Calculated properties

Ca₅Au₂Sb in I4/mcm, no. 140 | r2SCAN meta-GGA | average energy of a set of vacancies: 0.68 eV
TiVO₄ in Cmmm, no. 65 | r2SCAN meta-GGA | area-weighted mean surface energy from the Wulff construction: 0.44 J/m2 | surface area fraction of the dominant form on the equilibrium crystal shape: 48 % | ECS flatness: 1.32 | degree of elongation of the equilibrium particle shape: 3.02 | particle sphericity from the Wulff construction: 0.72 | 5 nm particle formation energy: -2.893 eV atom⁻¹
Nb₂InC in R3̄m, no. 166 | DFT (PBEsol) | D_calc: 8.13 g/cc | E_hull (compound itself excluded from the hull): 63 meV atom⁻¹ | density of states at the Fermi energy: 0.46 per eV per atom; vs experiment: Nb2InC (P63/mmc): density 8.3 g/cm³ (theoretical density from lattice parameters)
Cu₂SiS₃ in P4₂/mnm, no. 136 | HSE06 hybrid DFT | computed VBM–CBM gap: 2.8 eV; vs experiment: Cu2SiS3 (Cc): band gap 2.56 eV (powder)
Co2TiO3(TeO3) in P-3 | r2SCAN+U+rVV10 | D_calc: 5.19 g/cc | E_hull (compound itself excluded from the hull): 35 meV atom⁻¹
Li₂Al₂GeTe₆ in I4̄2d, no. 122 | r2SCAN+rVV10 | computed minimum direct energy gap: 0.87 eV
Zr₅ZnPb₃ in P6₃/mcm, no. 193 | r2SCAN meta-GGA | net spin moment: 0.0 μB/atom
Na₂LiBa₄AgTe₄F₄ in P222, no. 16 | r2SCAN meta-GGA | ΔH_f: -2.5 eV atom⁻¹
Sr₃SiO₅ in I4/mcm, no. 140 | r2SCAN meta-GGA | ΔH_f: -3.2 eV atom⁻¹
Mn₂Rh₃Bi in P4/nmm, no. 129 | r2SCAN meta-GGA | elastic shear modulus: 67 GPa | Young's modulus of elasticity: 177 GPa
Lu₁₆Zr₁₅HO₅₂(BO₃) in Pm, no. 6 | r2SCAN meta-GGA | computed VBM–CBM gap: 4.0 eV
Ga₈AsBr₈Cl₇ in C2, no. 5 | rev-vdW-DF2 | D_calc: 3.54 g/cc | E_hull (compound itself excluded from the hull): 101 meV atom⁻¹
LaAgPb₂ in P4/mmm, no. 123, (110) facet | r2SCAN meta-GGA | work function Φ: 3.5 eV
Li₂Mg₃BeIn₂Te₈ in C2, no. 5 | r2SCAN+rVV10 | net spin moment: 0.0 μB/atom
CsOH·3H2O in P21/c, neutral O vacancy | r2SCAN+rVV10 | change in net magnetic moment per vacancy: 0.00 μ_B
Ca₂HgGa in P2₁/m, no. 11 | r2SCAN meta-GGA | bulk modulus: 39 GPa
Y₂ThNi₂ in C2/m, no. 12, (101̄) facet, spin polarization neglected | r2SCAN meta-GGA | work function Φ: 2.7 eV
NiGa₄ in I4/mmm, no. 139, (103) facet, spin polarization neglected | r2SCAN meta-GGA | surface energy γ: 0.9 J/m2
GdY₇Si₈O₂₈ in P1, no. 1 | HSE06 hybrid DFT | computed VBM–CBM gap: 7.0 eV
In8AsP7 in F-43m | r2SCAN+rVV10 | elastic shear modulus: 33 GPa | Young's modulus of elasticity: 86 GPa
Ge12Si5 in Fd-3m | HSE06 hybrid DFT | computed VBM–CBM gap: 1.5 eV
CuAu₂TaTe₄ in Pma2, no. 28, Hᵢ center | r2SCAN+rVV10, against HSE06's band edges | depth of the defect's deepest level from the nearer band edge: 0.42 eV | donor ionization energy: 1.17 eV | E_A − E_V: 0.42 eV | formation energy of H_i⁺ at the VBM: 1.37 eV
Hf₃InB₄ in P6̄m2, no. 187 | r2SCAN meta-GGA | D_calc: 11.18 g/cc | E_hull (compound itself excluded from the hull): 11 meV atom⁻¹ | cohesive energy: 6.68 eV atom⁻¹ | density of states at the Fermi energy: 0.25 per eV per atom
KGeTaO5 in P-1 | r2SCAN meta-GGA | elastic shear modulus: 56 GPa | Young's modulus of elasticity: 135 GPa